First-principles data

| Compound | Space group | Method | Remark | Result | expt. |
|---|---|---|---|---|---|
| SmCr2Si2 | P4/nmm, No. 129 | DFT (r2SCAN) | 4f moments left out | maximum local magnetic moment 3.27 Bohr magnetons; J_s 0.00 T; Fermi-level spin polarization magnitude 0.00 %; energy by which FM order is favored over the best competing order -74 meV per magnetic atom | - |
| TiIrO4 | P2/c, No. 13 | DFT (r2SCAN) | - | maximum local magnetic moment 0.36 Bohr magnetons; J_s 0.00 T; Fermi-level spin polarization magnitude 0.00 %; energy by which FM order is favored over the best competing order -30 meV per magnetic atom | - |
| CaBiO(PO4) | P2_1/c, No. 14 | r2SCAN+rVV10 | - | E_form -2.54 eV per atom | - |
| LuFe2CrO6 | P1, No. 1 | r2SCAN+U | - | mean atomic volume 10.6 Å³ per atom | - |
| CaHf5Pd | C2/m, No. 12 | DFT (r2SCAN) | - | net magnetic moment μ 0.00 μB per atom | - |
| Ca2Mg4NiSe7 | R-3m, No. 166 | hybrid DFT (HSE06) | - | computed smallest direct gap 2.34 eV | - |
| HfNi4As4 | I4_1/amd, No. 141 | PET-OMat, harmonic, on a structure that the potential relaxed and DFT didn't | - | MLIP-predicted lowest ω_opt(Γ) (< 0 if imaginary) 55 cm-1; highest Γ-point phonon frequency without LO-TO splitting (machine-learning potential) 310 cm-1; minimum phonon frequency over cell-doubling q-points with a machine-learned interatomic potential (negative values denote imaginary frequencies) 38 cm-1; MLIP minimum phonon frequency ω_min (negative if imaginary, otherwise 0) 0 cm-1; MLIP maximum phonon frequency 310 cm-1; average phonon frequency from a machine-learning interatomic potential 164 cm-1 | - |
| Y2ZrGeTe6 | P-1, No. 2 | r2SCAN+rVV10 | - | net magnetic moment μ 0.00 μB per atom | - |
| Ti3Co20B6 | Fm-3m | DFT (r2SCAN) | - | E_form -0.27 eV per atom | - |
| nickel pyrophosphate | Fdd2, No. 43 | a learned potential, on a structure that the potential relaxed and DFT didn't | - | V_MLIP (MLIP-relaxed geometry, not DFT-relaxed) 10.53 Å³ per atom; MLIP formation energy (MLIP-relaxed structure, no DFT relaxation) -2.122 eV per atom; MLP-predicted formation energy with respect to competing phases for a structure relaxed by the MLP only, without DFT 25 meV/atom | Ni2P2O7 (P21/c): volume 10.71 Å³/atom (diffraction) |
| LaMn3AlN4 | P42/m | hybrid DFT (HSE06) | - | maximum local magnetic moment 3.77 Bohr magnetons; J_s 0.00 T | - |
| iron(II) oxide | P2_1/c, No. 14 | DFT (r2SCAN) | - | mean atomic volume 11.1 Å³ per atom | FeO (R-3m): volume 10.04 Å³/atom (12 K, diffraction) |